Calculated properties

Q: What does r²SCAN+U+rVV10 give for HfV$_{2}$O$_{5}$ [#14]?
A: The average volume per atom is 10.6 Å3/atom.

Task: estimate the r²SCAN+rVV10 result for Ga4Bi3As [P-43m].
Answer: bulk modulus B 50 GPa

Task: estimate the SCAN result for Ba$_{3}$SiSe$_{5}$ [#140].
Answer: heat of formation -1.80 eV/atom

Task: estimate the r²SCAN+rVV10 result for Bi$_{2}$ZrSnS$_{6}$ [#11].
Answer: computed minimum direct band gap 1.02 eV

Task: estimate the r2SCAN result for Ti5Co8Ir2In5 [I4/m].
Answer: average volume per atom 14.5 Å3/atom

Task: estimate the r2SCAN result for Ti$_{2}$MnIr [#123].
Answer: density 10.20 g cm⁻³, cohesive energy per atom 5.58 eV/atom and electronic density of states at the Fermi level N(E$_{F}$) 0.201 per eV per atom

Q: What does r²SCAN+rVV10 give for MgZnNiPtS4 [Pm]?
A: The heat of formation is -0.85 eV/atom.

Task: estimate the r2SCAN result for PtAu$_{2}$MoO$_{6}$ [#36].
Answer: computed minimum direct band gap 0.63 eV

Measurements on Cs2BaI4 (phase not stated) find a density of 4.5 g/cm³ (Eu-doped).
Task: estimate the r2SCAN result for Cs$_{2}$BaI$_{4}$ [#122].
Answer: density 4.43 g cm⁻³, energy above the convex hull of competing phases 24 meV atom⁻¹ and cohesive energy per atom 3.11 eV/atom

Task: estimate the r2SCAN result for the (21-31) surface of Ni8Be3AlSi4 [R3] (no spin).
Answer: surface energy γ 2.29 J m⁻²

As measured, Ni2V2O7 (P21/c) has a volume of 11.33 Å³/atom (diffraction).
Task: estimate the r²SCAN+U result for Ni2V2O7 [Fdd2].
Answer: average volume per atom 12.8 Å3/atom

Q: What does r²SCAN+U give for BaCoPtO$_{4}$ [#1]?
A: The heat of formation is -1.59 eV/atom.

Q: What does r²SCAN+U give for NiFe$_{3}$O$_{5}$F [#4]?
A: The average volume per atom is 10.3 Å3/atom.

Task: estimate the PBEsol result for ZrNb$_{3}$Fe$_{8}$ [#156].
Answer: bulk modulus B 193 GPa

Q: What does r²SCAN+rVV10 give for BaSrAu$_{2}$As$_{2}$ [#51]?
A: The bulk modulus B is 63 GPa.

Q: What does r²SCAN+rVV10 give for FeAlSb [#127]?
A: The net magnetic moment μ is 0.74 μB per atom.

Q: What does r²SCAN+rVV10 give for MoSi2N4 [R3m]?
A: The shear modulus G is 86 GPa and the elastic modulus is 213 GPa.

Measurements on Fe2O(PO4) (Pnma) find an ordered moment of 4.22 μB (for Fe, the larger of two iron sites, at 12.1 K).
Q: What does r²SCAN+U give for Fe$_{2}$O(PO$_{4}$) [#62]?
A: The maximum local moment m$_{max}$ is 3.89 Bohr magnetons, the μ_0M_s is 0.00 T and the E(lowest non-FM order) − E(FM) is -81 meV per magnetic atom.

Task: estimate the r²SCAN+U result for LiVF$_{3}$ [#161].
Answer: bulk modulus B 73 GPa

Task: estimate the r2SCAN result for Y$_{3}$BO$_{3}$N$_{2}$(010) surface [#47].
Answer: surface energy γ 0.80 J m⁻²

Q: What does r2SCAN give for V$_{3}$Rh$_{5}$ [#55]?
A: The heat of formation is -0.41 eV/atom.

Q: What does r²SCAN+DMFT at 600 K with a fixed double counting, paramagnetic give for FeRhAl$_{2}$ [#129]?
A: The DMFT bandgap E$_{g}$ in the PM phase is 0.0 eV.

Task: estimate the r2SCAN result for Mn3Ni4Ga [P4/mmm] (remark: the magnetic order is undecided).
Answer: net magnetic moment μ 1.82 μB per atom

Q: What does r2SCAN give for the (131) surface of Mn2IrPt [Cmmm]?
A: The surface energy γ is 2.34 J m⁻².

Task: estimate the r2SCAN result for Nb$_{4}$BeSi(201) surface [#124].
Answer: workfunction 3.87 eV

Q: What does r2SCAN give for Ca2MgCdAs2Cl2 [P3m1]?
A: The bulk modulus B is 21 GPa.

Q: What does r²SCAN+DMFT at 600 K with a fixed double counting give for tulameenite (FePt$_{2}$Cu) (double counting: fixed, bands: r2scan, kelvin: 600)?
A: The magnetic-ion contribution to the states at the poorer edge of the DMFT gap (0 if there is no gap or a wide band sets it) is 0.00 % and the DMFT average long-lived local moment per Fe atom is 2.78 Bohr magnetons.

Experimentally, MgSe (F-43m) has a band gap of 4.05 eV (zinc blende, 300 K).
Q: What does HSE06 give for B3 MgSe?
A: The computed band gap E$_{g}$ is 3.67 eV.

Task: estimate the r2SCAN result for La$_{2}$Cr$_{2}$B$_{3}$ [#191].
Answer: maximum local moment m$_{max}$ 2.95 Bohr magnetons, μ_0M_s 0.16 T, magnitude of the spin polarization at the Fermi level 44 % and E(lowest non-FM order) − E(FM) -259 meV per magnetic atom

Task: estimate the r2SCAN result for SrY$_{2}$BiSe$_{6}$ [#10].
Answer: net magnetic moment μ 0.00 μB per atom

Q: What does r2SCAN give for GdO2 [C2/m]?
A: The spin-spiral energy gain over the lowest collinear state is 0.0 meV per magnetic atom, the magnitude of the spin-spiral wave vector q is 0 ° per nm and the deviation from collinearity of the nearest mutually rotated spins in the spin spiral is 0.00 deg.

Task: estimate the r2SCAN result for ErVGe [P4/nmm].
Answer: shear modulus G 61 GPa and elastic modulus 153 GPa